Relaxed structures from a DFT study of interstitial Fe in Al2O3 (R-3c)

They can include metastable forms, forms that only their symmetry keeps from distorting, and reference structures, such as a clean host or a free molecule. Many lattices were held, and may come from another functional.

A supercell with the defect (32 Al, 1 Fe and 48 O atoms, charge +1, net moment 3 μB), relaxed in r2SCAN:
81
Lattice="-4.7539 -8.2341 0 -9.5079 0 0 -4.7539 -2.7447 -8.6536" pbc="T T T"
Al -14.27 -8.225 -8.423
Al -9.494 -8.23 -8.425
Al -7.135 -4.13 -8.425
Al -11.883 -4.116 -8.296
O -13.347 -9.625 -7.622
O -8.578 -9.602 -7.578
O -15.902 -8.343 -7.567
O -11.166 -8.324 -7.623
O -8.782 -6.754 -7.569
O -13.541 -6.747 -7.574
O -6.215 -5.486 -7.568
O -8.779 -4.234 -7.576
O -6.378 -2.632 -7.627
O -10.957 -5.493 -7.549
O -13.538 -4.233 -7.549
O -11.154 -2.623 -7.549
Al -7.131 -6.862 -6.735
Al -11.895 -6.85 -6.735
Al -9.511 -2.758 -6.733
Al -4.733 -2.744 -6.738
Al -11.871 -9.607 -6.515
Al -16.629 -9.602 -6.244
Al -14.269 -5.486 -6.244
Al -9.509 -5.498 -6.245
O -10.156 -9.692 -5.474
O -12.675 -8.084 -5.46
O -8.059 -2.816 -5.463
O -14.973 -9.723 -5.402
O -7.838 -8.122 -5.409
O -10.443 -6.872 -5.406
O -15.195 -6.843 -5.406
O -12.615 -5.592 -5.407
O -7.869 -5.62 -5.408
O -10.243 -4.015 -5.406
O -5.485 -3.993 -5.407
O -12.789 -2.751 -5.409
Al -14.313 -8.206 -4.565
Al -9.466 -8.206 -4.578
Al -7.126 -4.173 -4.574
Al -11.881 -4.118 -4.566
Fe -7.131 -1.372 -4.327
Al -7.134 -6.861 -4.087
Al -11.89 -6.806 -4.08
Al -9.55 -2.772 -4.076
Al -4.703 -2.772 -4.089
O -4.043 -1.256 -3.252
O -10.957 -8.163 -3.19
O -6.227 -8.228 -3.245
O -13.531 -6.986 -3.247
O -8.773 -6.964 -3.247
O -11.147 -5.359 -3.245
O -6.401 -5.387 -3.247
O -8.573 -4.106 -3.248
O -3.821 -4.135 -3.247
O -11.178 -2.857 -3.245
O -6.341 -2.895 -3.194
O -8.86 -1.287 -3.18
Al -9.507 -5.481 -2.408
Al -4.747 -5.493 -2.409
Al -2.387 -1.377 -2.41
Al -7.145 -1.372 -2.138
Al -14.283 -8.235 -1.915
Al -9.505 -8.221 -1.92
Al -11.885 -4.117 -1.919
Al -7.121 -4.129 -1.919
O -7.862 -8.356 -1.105
O -10.237 -6.745 -1.078
O -5.477 -6.745 -1.104
O -12.801 -5.493 -1.085
O -8.059 -5.486 -1.104
O -10.234 -4.224 -1.085
O -5.475 -4.232 -1.079
O -3.113 -2.636 -1.087
O -10.438 -1.377 -1.075
O -12.638 -8.346 -1.027
O -7.85 -2.655 -1.03
O -5.669 -1.354 -1.031
Al -7.133 -6.863 -0.358
Al -11.881 -6.849 -0.228
Al -4.746 -2.753 -0.23
Al -9.522 -2.749 -0.229

A supercell with the defect (64 Al, 1 Fe and 96 O atoms, charge +1, net moment 3 μB), relaxed in r2SCAN:
161
Lattice="9.5079 -5.4894 -4.3268 0 10.9788 -4.3268 9.5079 5.4894 4.3268" pbc="T T T"
Al 9.537 5.48 -6.745
Al 7.145 6.859 -6.515
Al 9.507 2.74 -6.252
Al 11.896 6.862 -6.255
O 6.197 5.415 -5.461
O 8.863 6.777 -5.471
O 6.341 8.39 -5.455
O 8.786 -1.48 -5.41
O 11.154 0.11 -5.406
O 8.585 1.373 -5.407
O 11.154 2.631 -5.408
O 8.782 4.237 -5.41
O 13.536 4.232 -5.406
O 10.984 5.477 -5.411
O 4.035 6.746 -5.405
O 13.538 6.75 -5.41
O 11.178 8.349 -5.412
O 8.575 9.602 -5.409
O 13.344 9.608 -5.404
Al 9.51 0.002 -4.568
Al 7.139 4.055 -4.571
Al 11.9 4.104 -4.565
Al 14.262 8.23 -4.569
Al 4.695 8.262 -4.563
Al 9.555 8.268 -4.575
Fe 7.131 6.862 -4.327
Al 9.523 -2.737 -4.101
Al 7.128 1.354 -4.088
Al 11.88 1.37 -4.083
Al 4.707 5.455 -4.079
Al 9.566 5.461 -4.091
Al 14.26 5.494 -4.084
Al 2.361 9.62 -4.089
Al 11.901 9.613 -4.087
Al 16.638 9.59 -4.1
Al 7.122 9.668 -4.082
O 10.436 -4.117 -3.258
O 7.851 -2.836 -3.295
O 14.989 9.492 -3.254
O 17.393 11.087 -3.297
O 10.234 -1.264 -3.24
O 8.055 -0.001 -3.246
O 12.802 -0.002 -3.242
O 5.48 1.262 -3.245
O 10.236 1.257 -3.243
O 14.98 1.259 -3.223
O 7.859 2.838 -3.245
O 3.105 2.857 -3.247
O 12.615 2.854 -3.247
O 5.686 4.121 -3.245
O 10.442 4.1 -3.243
O 15.182 4.125 -3.243
O 7.921 5.334 -3.198
O 3.083 5.374 -3.242
O 12.611 5.377 -3.245
O 17.366 5.382 -3.243
O 5.398 6.946 -3.182
O 10.226 6.978 -3.248
O 14.99 6.972 -3.247
O 3.277 8.247 -3.242
O 12.806 8.232 -3.245
O 17.558 8.236 -3.241
O 8.064 8.308 -3.193
O 0.726 9.491 -3.247
O 5.479 9.486 -3.243
O 10.252 9.503 -3.245
O 3.108 11.092 -3.246
O 7.866 11.109 -3.242
O 12.613 11.094 -3.245
Al 11.885 -1.374 -2.404
Al 7.125 -1.348 -2.415
Al 4.75 2.744 -2.403
Al 9.513 2.736 -2.399
Al 14.252 2.757 -2.405
Al 2.365 6.862 -2.398
Al 11.886 6.859 -2.404
Al 16.637 6.863 -2.405
Al 4.754 10.983 -2.402
Al 9.514 10.987 -2.399
Al 14.245 10.963 -2.414
Al 7.117 6.864 -2.138
Al 4.749 0.009 -1.928
Al 9.511 0.001 -1.924
Al 14.246 -0.003 -1.92
Al 2.376 4.119 -1.923
Al 7.136 4.093 -1.911
Al 11.883 4.116 -1.921
Al 16.644 4.132 -1.92
Al 4.725 8.243 -1.909
Al 9.525 8.25 -1.913
Al 14.255 8.226 -1.928
Al 7.133 12.35 -1.922
Al 11.883 12.353 -1.923
O 3.819 -1.356 -1.084
O 1.646 -0.109 -1.08
O 6.403 -0.094 -1.082
O 11.156 -0.113 -1.08
O 15.907 -0.121 -1.103
O 4.025 1.487 -1.084
O 8.781 1.483 -1.082
O 13.528 1.487 -1.082
O 1.459 2.747 -1.085
O 6.207 2.745 -1.081
O 10.965 2.744 -1.08
O 15.712 2.752 -1.102
O 4.027 4.009 -1.086
O 8.782 4.003 -1.073
O 13.53 4.007 -1.083
O 11.152 5.601 -1.087
O 15.91 5.598 -1.078
O 3.825 6.862 -1.069
O 13.338 6.859 -1.083
O 11.157 8.119 -1.082
O 15.903 8.104 -1.084
O 8.78 9.721 -1.073
O 13.517 9.709 -1.081
O 6.212 10.976 -1.086
O 10.963 10.981 -1.082
O 8.779 12.241 -1.08
O 6.403 13.831 -1.084
O 11.158 13.835 -1.082
O 8.587 15.088 -1.084
O 6.411 5.58 -1.032
O 8.593 6.88 -1.034
O 6.376 8.125 -1.029
Al 16.639 1.372 -0.36
Al 2.381 1.375 -0.244
Al 7.134 1.391 -0.239
Al 11.881 1.373 -0.241
Al 4.738 5.482 -0.226
Al 9.519 5.482 -0.229
Al 14.257 5.491 -0.243
Al 7.131 9.623 -0.227
Al 11.868 9.6 -0.24
Al 9.509 13.719 -0.243
Al 4.751 2.742 0.241
Al 9.512 2.743 0.243
Al 14.25 2.752 0.229
Al 11.888 6.861 0.241
Al 9.507 10.982 0.242
Al 7.131 6.862 0.36
O 15.176 1.354 1.034
O 5.676 1.372 1.081
O 10.432 1.375 1.083
O 3.107 2.635 1.08
O 7.86 2.636 1.078
O 12.617 2.633 1.087
O 5.476 4.224 1.083
O 10.239 4.227 1.083
O 14.987 4.231 1.073
O 8.057 5.482 1.102
O 12.804 5.49 1.08
O 10.241 6.747 1.082
O 7.862 8.355 1.103
O 10.425 9.605 1.078
O 10.232 12.463 1.083
Al 7.125 4.102 1.92
Al 11.886 4.118 1.921
Al 9.523 8.237 1.92
Al 9.518 5.477 2.405
O 8.789 6.975 3.223

A supercell with the defect (32 Al, 1 Fe and 48 O atoms, charge +1, net moment 3 μB), relaxed in HSE06:
81
Lattice="-4.7509 -8.2288 0 -9.5018 0 0 -4.7509 -2.7429 -8.6486" pbc="T T T"
Al -14.261 -8.22 -8.418
Al -9.488 -8.225 -8.419
Al -7.131 -4.128 -8.42
Al -11.876 -4.113 -8.287
O -13.338 -9.62 -7.62
O -8.573 -9.595 -7.574
O -15.893 -8.338 -7.563
O -11.16 -8.319 -7.621
O -8.777 -6.75 -7.564
O -13.533 -6.742 -7.57
O -6.211 -5.482 -7.564
O -8.774 -4.232 -7.571
O -6.374 -2.63 -7.624
O -10.951 -5.49 -7.543
O -13.531 -4.23 -7.543
O -11.148 -2.621 -7.543
Al -7.127 -6.858 -6.732
Al -11.889 -6.846 -6.732
Al -9.504 -2.756 -6.73
Al -4.731 -2.741 -6.735
Al -11.864 -9.6 -6.513
Al -16.618 -9.596 -6.238
Al -14.261 -5.482 -6.239
Al -9.504 -5.495 -6.24
O -10.154 -9.685 -5.472
O -12.668 -8.081 -5.46
O -8.054 -2.812 -5.463
O -14.963 -9.717 -5.398
O -7.833 -8.116 -5.406
O -10.437 -6.869 -5.401
O -15.186 -6.838 -5.403
O -12.607 -5.589 -5.403
O -7.865 -5.616 -5.405
O -10.237 -4.012 -5.403
O -5.482 -3.989 -5.403
O -12.782 -2.749 -5.405
Al -14.304 -8.2 -4.565
Al -9.46 -8.202 -4.576
Al -7.123 -4.169 -4.572
Al -11.874 -4.116 -4.565
Fe -7.127 -1.372 -4.324
Al -7.13 -6.856 -4.084
Al -11.882 -6.803 -4.076
Al -9.545 -2.77 -4.072
Al -4.701 -2.771 -4.084
O -4.041 -1.255 -3.251
O -10.951 -8.16 -3.186
O -6.223 -8.223 -3.244
O -13.523 -6.983 -3.246
O -8.768 -6.96 -3.246
O -11.14 -5.356 -3.243
O -6.397 -5.383 -3.246
O -8.568 -4.103 -3.247
O -3.819 -4.133 -3.245
O -11.171 -2.855 -3.243
O -6.337 -2.891 -3.189
O -8.851 -1.287 -3.177
Al -9.501 -5.477 -2.409
Al -4.744 -5.49 -2.409
Al -2.386 -1.376 -2.41
Al -7.14 -1.371 -2.135
Al -14.273 -8.231 -1.914
Al -9.5 -8.216 -1.918
Al -11.878 -4.114 -1.916
Al -7.116 -4.126 -1.917
O -7.857 -8.351 -1.106
O -10.231 -6.74 -1.077
O -5.474 -6.742 -1.105
O -12.794 -5.49 -1.085
O -8.054 -5.482 -1.105
O -10.228 -4.222 -1.085
O -5.471 -4.23 -1.078
O -3.112 -2.634 -1.086
O -10.432 -1.377 -1.075
O -12.631 -8.342 -1.025
O -7.845 -2.653 -1.028
O -5.666 -1.352 -1.029
Al -7.129 -6.859 -0.362
Al -11.874 -6.844 -0.229
Al -4.744 -2.752 -0.23
Al -9.516 -2.747 -0.229

A supercell with the defect (32 Al, 1 Fe and 48 O atoms, charge +1, net moment 3 μB), relaxed in PBEsol:
81
Lattice="-4.7727 -8.2666 0 -9.5455 0 0 -4.7727 -2.7555 -8.6721" pbc="T T T"
Al -14.326 -8.258 -8.439
Al -9.532 -8.262 -8.44
Al -7.164 -4.147 -8.44
Al -11.93 -4.132 -8.309
O -13.398 -9.665 -7.64
O -8.611 -9.639 -7.593
O -15.967 -8.377 -7.583
O -11.212 -8.356 -7.641
O -13.596 -6.774 -7.589
O -8.818 -6.779 -7.584
O -10.998 -5.515 -7.566
O -6.238 -5.508 -7.584
O -13.594 -4.254 -7.566
O -8.814 -4.251 -7.59
O -11.201 -2.63 -7.566
O -6.402 -2.641 -7.645
Al -11.941 -6.876 -6.753
Al -7.159 -6.889 -6.752
Al -9.551 -2.767 -6.751
Al -4.752 -2.757 -6.756
Al -11.916 -9.645 -6.527
Al -16.696 -9.639 -6.253
Al -14.326 -5.51 -6.254
Al -9.546 -5.519 -6.255
O -10.196 -9.733 -5.482
O -12.725 -8.12 -5.467
O -8.094 -2.821 -5.47
O -15.033 -9.764 -5.414
O -7.87 -8.151 -5.42
O -15.257 -6.871 -5.416
O -10.487 -6.9 -5.418
O -12.664 -5.618 -5.419
O -7.899 -5.642 -5.419
O -10.282 -4.029 -5.419
O -5.505 -4.007 -5.42
O -12.841 -2.763 -5.422
Al -14.37 -8.242 -4.575
Al -9.508 -8.239 -4.59
Al -7.153 -4.184 -4.585
Al -11.928 -4.136 -4.579
Fe -7.16 -1.378 -4.336
Al -7.164 -6.887 -4.093
Al -11.939 -6.838 -4.087
Al -9.584 -2.783 -4.082
Al -4.722 -2.78 -4.097
O -6.251 -8.259 -3.25
O -13.587 -7.016 -3.252
O -8.81 -6.993 -3.253
O -11.193 -5.381 -3.253
O -6.428 -5.404 -3.253
O -3.835 -4.151 -3.256
O -8.605 -4.122 -3.254
O -11.222 -2.871 -3.252
O -4.059 -1.259 -3.258
O -10.998 -8.201 -3.202
O -6.367 -2.902 -3.205
O -8.896 -1.289 -3.19
Al -9.546 -5.503 -2.417
Al -4.766 -5.513 -2.418
Al -2.396 -1.384 -2.419
Al -7.176 -1.378 -2.145
Al -14.34 -8.265 -1.916
Al -9.541 -8.256 -1.921
Al -11.933 -4.133 -1.92
Al -7.151 -4.146 -1.919
O -7.891 -8.392 -1.106
O -10.278 -6.771 -1.082
O -5.498 -6.768 -1.106
O -12.854 -5.515 -1.088
O -8.094 -5.507 -1.106
O -10.274 -4.244 -1.088
O -5.496 -4.249 -1.083
O -3.125 -2.645 -1.089
O -10.481 -1.383 -1.079
O -12.69 -8.381 -1.027
O -7.88 -2.666 -1.031
O -5.694 -1.358 -1.032
Al -7.162 -6.89 -0.363
Al -11.928 -6.876 -0.232
Al -9.56 -2.76 -0.232
Al -4.766 -2.764 -0.234
